Benchmark for albite (NaAlSi3O8)

Lattice thermal conductivity at 300 K: calculated: r²SCAN 1.9 W/(m K) | measured: 2.2 W/(m K) (thermal conductivity, albite); 2.31 W/(m K) (thermal conductivity, albite, 293 K); 2.349 W/(m K) (thermal conductivity, 300 K); 2.35 W/(m K) (thermal conductivity, at 300 K)
Volume: calculated: r²SCAN 12.74 Å³/atom; HSE06 12.96 Å³/atom | measured: 12.69 Å³/atom (13 K, diffraction); 12.77 Å³/atom (diffraction)
Poisson's ratio: calculated: r²SCAN 0.25 | measured: 0.272 (Na-feldspar); 0.27 (albite)
Bulk modulus: calculated: r²SCAN 61.6 GPa | measured: 54 GPa (low albite, pressure derivative 6)
Transverse speed of sound: calculated: r²SCAN 3.74 km/s | measured: 3.75 km/s (albite)
Shear modulus: calculated: r²SCAN 36.8 GPa | measured: 36 GPa (Hill average of elastic constants from surface acoustic waves)